Computed values

Compound, Symmetry, Case, measured, Theory, Remark, Result
C₄H₈N₂O₂Se, #2, under uniaxial strain of +3% in the [010] direction, -, DSH, -, calculated E_g (direct) 5.204 eV
C11H8BrN3O, P-1, at 2 GPa, -, HSE06+D3, -, calculated E_g (direct) 3.179 eV
Li3SbO4, I4/mmm, -, -, LAK, doubtful: it includes the strain energy of another functional's geometry, E_form -2.05 eV per atom
C₉H₈INO₂S, #2, at 3 GPa, -, rVV10, -, lowest q = 0 optical phonon frequency ν_opt (minus sign if imaginary) 51.51 cm⁻¹
FeAg₂CuO₄, #10, -, -, PET-OMat-S (machine-learned potential), doubtful: it relaxed to a cell whose proportions differ from the given one's by over 8%, lowest q = 0 optical phonon frequency ν_opt (minus sign if imaginary) 81.61 cm⁻¹
CdHgZn₃Te₅, #160, -, -, DFT-r2SCAN, -, E_form -0.47 eV per atom
TiPtS3Se, Pm, -, -, DFT-HSE06, -, calculated bandgap 1.17 eV
TiMoTaC₃, #15, -, -, DFT-r2SCAN, -, E_form -0.62 eV per atom
Ni2AuSn4, R-3m, at 2.5 GPa, Ni2AuSn4 (R-3m) at ambient pressure: a = 4.226 Å (diffraction), DFT-r2SCAN, -, cell length a 4.206 Å; lattice constant c 26.42 Å; ρ 9.710 g/cm³; ⟨d_NN⟩ 2.620 Å; average distance from the Ni site to its 8 nearest neighbors 2.639 Å
α-tetrathiafulvalene (C₆H₄S₄), #14, (001) in-plane biaxial strain of +1%, "C6H4S4 (P21/c): a = 7.364, b = 4.023, c = 13.922 Å (295 K, X-ray diffraction, on the paper's own axes)", r²SCAN+D3(BJ), -, cell length a 7.329 Å; b lattice parameter 3.933 Å; lattice constant c 13.58 Å; ρ 1.766 g/cm³; ⟨d_NN⟩ 1.307 Å; minimum first-shell distance around H 1.080 Å
SnSe₂ (tin(IV) selenide), #205, -, -, DFT-HSE06, doubtful: it includes the strain energy of another functional's geometry, relative energy E_rel (reference: I4/mcm structure) -4.04 meV atom⁻¹
2H-strontium nickelate, -, at 3 GPa, "SrNiO3 (P63/mmc) at ambient pressure: a = 5.354, c = 4.856 Å (powder X-ray diffraction)", DFT-HSE06, -, cell length a 5.337 Å; lattice constant c 4.705 Å; ρ 5.561 g/cm³; ⟨d_NN⟩ 2.010 Å; minimum first-shell distance around Ni 1.845 Å; longest center-to-vertex distance in the Ni coordination polyhedron 1.845 Å
USb₂ (uranium diantimonide), #129, under uniaxial strain of +0.5% in the [100] direction, unstrained USb2 (P4/nmm): ordered moment = 1.88 μB (for U), DFT-r2SCAN, "doubtful: the cells may be in different spin or electronic states, so their differences needn't come from the stated change", N(E) within ~0.4 eV of E_F 1.373 states/eV per atom; maximum atom-resolved spin moment 2.111 μ_B
Co₃AsO₈, #166, at 20 GPa, -, DFT-r2SCAN, -, volume 9.0 Å³ per atom
Y₂PtPd₃, #166, -, -, PBEsol+DMFT, -, largest paramagnetic-state d-shell local moment at long times 0.000 μ_B; max. d-shell μ_inst 0.734 μ_B; quasiparticle mass renormalization 1.012
Pu₄BiN₃, #221, -, -, rVV10, -, calculated bandgap 0.00 eV
ZnTe (zinc telluride), #181, -, "ZnTe (F-43m): band gap = 2.26 eV (bulk), hole mass = 0.6 m_e (300 K)", DFT-HSE06, -, calculated E_g (direct) 1.273 eV; harmonic average of the effective mass of holes over crystal directions 0.214 mₑ
ikunolite (Bi₄S₃), -, -, -, rev-vdW-DF2, -, N(E) within ~0.2 eV of E_F 0.181 states/eV per atom
Ca₂AuO₂Cl, #166, -, -, DFT-HSE06, -, effective mass of electrons 0.53 mₑ
Ba₂FePbO₆, #123, -, -, DFT-r2SCAN, -, magnetic moment per atom 0.39 μ_B/atom
ZrTiNi₂Si₂, #160, at the lattice parameters of ZrTiPt₂Si₂, -, LAK, -, calculated bandgap 0.77 eV
ZnIrF₆, #148, -, -, DFT-PBEsol, -, E_form -1.75 eV per atom
B3N2P, Fmm2, -, -, r²SCAN+D3(BJ), -, volume 11.5 Å³ per atom
Ti5Mg3, Cmmm, -, -, DFT (LDA), -, N(E) within ~0.2 eV of E_F 1.449 states/eV per atom
FePO4, I41/a, at 6 GPa, -, HISS, -, calculated bandgap 4.25 eV
WAlO4, C2/m, -, -, mBJ, -, median optical excitation energy 6.754 eV
Fe₂P₂O₇ (iron(II) pyrophosphate), #12, under uniaxial strain of -0.5% in the [010] direction, "unstrained Fe2P2O7 (P21/c): volume = 10.37 Å³/atom (296 K, diffraction)", DFT (LDA), -, volume 10.4 Å³ per atom
Co2IrSi2, P3m1, -, -, PBEsol+DMFT, -, calculated bandgap 0.00 eV
LaTeO, #64, -, -, MACE-MPA-0 (machine-learned potential), without LO-TO splitting, maximum zone-center phonon frequency (no LO-TO splitting) 407 cm⁻¹
Ir₃Fe₃Pd, #63, -, -, MACE-MPA-0 (machine-learned potential), -, lowest q = 0 optical phonon frequency ν_opt (minus sign if imaginary) 52.20 cm⁻¹
ZnInPO, Pmc21, -, -, DFT-PBEsol, -, N(E) within ~0.2 eV of E_F 0.081 states/eV per atom
MnCuZn₆, #123, -, -, PET-OMat-S (machine-learned potential), -, volume 13.9 Å³ per atom